Calculated properties

Crystal & Space group & System & measured & Method & Remark & Result \\
\hline
monoclinic ZrTi$_{3}$Ge$_{4}$Si$_{4}$ & No. 5 & +1% [001] uniaxial strain & - & GGA-PBEsol & - & N(E) within ~0.4 eV of E$_{F}$ 0.368 states/eV per atom; E$_{strain}$ 1.565 meV/atom; uniaxial stress (tension positive) 3.263 GPa \\
cubic NiPdRh$_{4}$S$_{8}$ & No. 216 & - & - & PET-OMat-S (machine-learned potential) & - & average volume per atom 17.0 Å3/atom \\
monoclinic ordered Sn$_{0.25}$Si$_{0.75}$O$_{2}$ & No. 10 & -1.6% isotropic strain within the (001) plane & - & GGA-PBEsol & - & unit-cell edge length a 4.241 Å; unit-cell parameter b 2.771 Å; cell parameter along the c axis 8.917 Å; mass density 5.244 g/cm^3; mean nearest-neighbour distance 1.809 Å; shortest bond length from Si to its first coordination sphere 1.783 Å \\
rhombohedral Mg$_{2}$CdZnO$_{4}$ & No. 166 & - & - & MACE-MPA-0 (machine-learned potential) & - & isotropic shear modulus μ (Hill approximation) 68.03 GPa; isotropic Young's modulus in the Voigt–Reuss–Hill (VRH) scheme 176.6 GPa; C11 247.2 GPa; C12 96.85 GPa; C13 88.72 GPa; C33 270.4 GPa \\
In3GaSe4 & P3m1 & - & - & MACE-MPA-0+D3(BJ) (machine-learned potential) & - & C44 8.86 GPa \\
rhombohedral ordered Ge$_{1.5}$Si$_{1.5}$N$_{4}$ & No. 166 & - & - & SevenNet-0 (machine-learned potential) & - & average volume per atom 9.3 Å3/atom \\
zinc-blende cadmium(II) telluride & - & -2.4% isotropic strain within the (001) plane & unstrained CdTe (F-43m): highest zone-centre phonon 141 cm⁻¹ (Raman scattering) & PBE+D3(BJ) & without LO-TO splitting & highest optical phonon frequency at Γ 154 cm^-1 \\
monoclinic Bi$_{4}$PO$_{4}$I & No. 12 & +0.75% isotropic strain within the (001) plane & - & GGA-PBEsol & - & calculated direct band gap 0.282 eV \\
orthorhombic perovskite barium titanium oxide & - & +1% isotropic strain within the (010) plane & unstrained BaTiO3 (Amm2): volume 12.87 Å³/atom (diffraction) & PET-OMAD-S+D3(BJ) (machine-learned potential) & - & average volume per atom 12.6 Å3/atom \\
PbSi5C5Sn & P3 & - & - & GGA-PBE & - & m$_{e}$* 0.33 m₀ \\
demicheleite-(Br) (bismuth thiobromide) & - & +2.4% [001] uniaxial strain & - & PBE+D3(BJ) & - & E$_{strain}$ 0.776 meV/atom; uniaxial stress (tension positive) 0.425 GPa \\
triclinic ZrGeSi$_{2}$O$_{8}$ & No. 1 & - & - & AM05 & - & calculated bandgap energy 4.61 eV \\
orthorhombic ordered W$_{0.75}$Mo$_{0.25}$Se$_{2}$ & No. 44 & -0.75% isotropic strain within the (010) plane & - & GFN1-xTB (tight binding) & - & average volume per atom 18.8 Å3/atom \\
Au8S & F-43m & - & - & LDA & - & calculated bandgap energy 0.00 eV \\
cubic Cs$_{3}$ScBr$_{6}$ & No. 225 & - & - & r²SCAN & doubtful & m$_{e}$* 2.14 m₀ \\
monoclinic ordered Hf$_{0.75}$Ti$_{0.25}$O$_{2}$ & No. 10 & pressurized to 3 GPa & - & GGA-PBE & - & direction-averaged hole mass m$_{h}$ (harmonic mean) 2.035 m₀ \\